First-principles data

## scandium indium gallium nitride Sc$_{2}$In$_{2}$GaN$_{5}$ [R3m], sulfur-for-nitrogen substitution (next to 3 In and 3 Sc), substituted fraction x = 1/20
DFT-PBEsol results
unit-cell parameter a: 3.209 Å
unit-cell parameter c: 39.23 Å
mean dopant-site bond length (CN = 6): 2.440 Å
per-atom volume change ΔV/V$_{0}$: 2.728 %

## hafnium tantalum carbide HfTa$_{3}$C$_{4}$ [R$\bar{3}$m], nitrogen-for-carbon substitution (next to 2 Hf and 4 Ta), +3% biaxial strain in the (111) plane, 1/16 doping
DFT-PBE results
unit-cell parameter a: 6.574 Å
unit-cell parameter c: 7.656 Å
mean dopant-site bond length (CN = 6): 2.344 Å
per-atom volume change ΔV/V$_{0}$: -0.061 %

## orthorhombic nickel monosilicide [Pnma], aluminum-for-silicon substitution, substituted fraction x = 1/16
DFT-r2SCAN results
remark: doubtful: the k-mesh, or the interpolation on it, may be too coarse
unit-cell parameter a: 5.117 Å
lattice constant b: 3.357 Å
unit-cell parameter c: 5.562 Å

## cobalt nickel silicide CoNi$_{3}$Si$_{8}$ [Cmmm]
DFT-PBEsol results
unit-cell parameter a: 7.576 Å
lattice constant b: 10.67 Å
unit-cell parameter c: 3.795 Å

## inverse perovskite Ti$_{3}$InC, tantalum-for-titanium substitution, Ta doping level: 16.7%
DFT-PBEsol results
unit-cell parameter a: 4.216 Å
mean dopant-site bond length (CN = 2): 2.158 Å
per-atom volume change ΔV/V$_{0}$: 1.170 %

## SnSiGe2 [P63mc], Nb substituting for Sn, under +0.8% of biaxial strain in the (0001) plane (on the ordered crystal's own axes), 25% Nb
DFT-PBEsol results
unit-cell parameter a: 4.156 Å
unit-cell parameter c: 13.46 Å
mean dopant-site bond length (CN = 4): 2.533 Å
per-atom volume change ΔV/V$_{0}$: -0.272 %

## cadmium mercury telluride CdHg$_{2}$Te$_{3}$, (010) slab, approximately 14 Å thick, {110} in cubic notation
DFT-PBEsol results
unit-cell parameter a: 4.617 Å
lattice constant b: 6.489 Å
mean nearest-neighbour (NN) spacing: 2.778 Å
vertical distance between the top and bottom atoms: 11.90 Å

## GeSi7 [Pm]
DFT-PBEsol results
unit-cell parameter a: 7.721 Å
lattice constant b: 3.866 Å
unit-cell parameter c: 10.91 Å

## Ni$_{2}$B (dinickel boride) [I4/mcm]
DFT-PBE results
unit-cell parameter a: 4.974 Å
unit-cell parameter c: 4.266 Å
mass per unit volume: 8.066 g/cm^3
mean nearest-neighbour (NN) spacing: 2.133 Å
minimum atomic pair distance r$_{min}$: 2.133 Å
observed: a = 4.99, c = 4.245 Å (CuAl2 type (C16), X-ray diffraction), density = 7.9 g/cm³ (CuAl2 type)

## Pt$_{3}$Ni$_{5}$Ge$_{2}$Si$_{2}$ [P3m1]
DFT-PBEsol results
unit-cell parameter a: 3.932 Å
unit-cell parameter c: 11.54 Å

## WMoSe$_{3}$Te [P3m1], antimony-for-tellurium substitution, substituted fraction x = 1/4
PBE+D3(BJ) results
unit-cell parameter a: 3.320 Å
unit-cell parameter c: 13.02 Å
mean dopant-site bond length (CN = 3): 2.780 Å
per-atom volume change ΔV/V$_{0}$: -0.563 %

## pyrite iron disulphide [Pa$\bar{3}$], cobalt-for-iron substitution, substituted fraction x = 1/8
DFT-PBE results
unit-cell parameter a: 5.407 Å
mean dopant-site bond length (CN = 6): 2.276 Å
per-atom volume change ΔV/V$_{0}$: 0.110 %

## MnZn3 [P4/mmm]
DFT-PBE results
unit-cell parameter a: 3.896 Å
unit-cell parameter c: 3.671 Å

## indium gallium antimonide In$_{5}$Ga$_{2}$Sb$_{7}$ [R3m], tellurium-for-antimony substitution (site 6 of 7), Te doping level: 4.76%
DFT-PBEsol results
unit-cell parameter a: 4.542 Å
unit-cell parameter c: 78.15 Å
mean dopant-site bond length (CN = 4): 2.913 Å
per-atom volume change ΔV/V$_{0}$: 0.820 %

## lead tin telluride PbSnTe$_{2}$ [R$\bar{3}$m]
DFT-PBEsol results
unit-cell parameter a: 4.501 Å
unit-cell parameter c: 22.09 Å
mass per unit volume: 7.472 g/cm^3
mean nearest-neighbour (NN) spacing: 3.167 Å
minimum atomic pair distance r$_{min}$: 3.150 Å

## cobalt nickel silicide CoNiSi$_{2}$ [Pmm2]
DFT-PBEsol results
unit-cell parameter a: 2.853 Å
lattice constant b: 3.304 Å
unit-cell parameter c: 4.704 Å
mass per unit volume: 6.509 g/cm^3
mean nearest-neighbour (NN) spacing: 2.337 Å
minimum atomic pair distance r$_{min}$: 2.336 Å

## vanadium tantalum carbide VTaC$_{2}$ [P4/mmm]
DFT-PBE results
unit-cell parameter a: 3.081 Å
unit-cell parameter c: 4.340 Å

## SnGe$_{2}$Sb$_{2}$Te$_{6}$ [Cm], copper-for-germanium substitution (site 1 of 2), substituted fraction x = 1/6
r2SCAN+rVV10 results
unit-cell parameter a: 7.317 Å
lattice constant b: 4.222 Å
unit-cell parameter c: 21.79 Å
mean dopant-site bond length (CN = 3): 2.546 Å
per-atom volume change ΔV/V$_{0}$: -0.640 %

## lutetium nickel phosphide LuNiP [F$\bar{4}$3m]
DFT-PBEsol results
unit-cell parameter a: 5.792 Å

## Si [I-43m], P substituting for Si (site 2 of 4), 2.17% P
DFT-PBE results
unit-cell parameter a: 10.10 Å
mean dopant-site bond length (CN = 4): 2.358 Å
per-atom volume change ΔV/V$_{0}$: -0.593 %

## MoP$_{4}$ (molybdenum tetraphosphide) [C2/c]
DFT-PBE results
unit-cell parameter a: 5.342 Å
lattice constant b: 11.22 Å
unit-cell parameter c: 5.860 Å
mass per unit volume: 4.444 g/cm^3
mean nearest-neighbour (NN) spacing: 2.255 Å
∠(a, c) of the conventional cell: 110.7 °
observed: a = 5.313, b = 11.159, c = 5.834 Å (single crystal, 293 K, single-crystal XRD, on the paper's own axes)

## BaSnS2, (010) film, about 12 Å thick
DFT-PBEsol results
unit-cell parameter a: 6.045 Å
lattice constant b: 6.197 Å
mean nearest-neighbour (NN) spacing: 2.684 Å
vertical distance between the top and bottom atoms: 9.136 Å

## lead zinc oxide Pb$_{2}$ZnO$_{3}$ [P4mm]
rev-vdW-DF2 results
unit-cell parameter a: 4.006 Å

## TaReS4 [Pm]
PBE+D3(BJ) results
unit-cell parameter a: 5.507 Å
lattice constant b: 3.182 Å
unit-cell parameter c: 6.305 Å
mass per unit volume: 7.800 g/cm^3
mean nearest-neighbour (NN) spacing: 2.401 Å
∠(a, c) of the conventional cell: 107.4 °